Er5Ni3Al3Ge4 (Pmmn): calculated and measured properties

### Volume
| source | value | notes |
|---|---|---|
| r2SCAN | 17.95 Å³/atom | calculated |
| lab | 18.06 Å³/atom | 295 K, diffraction |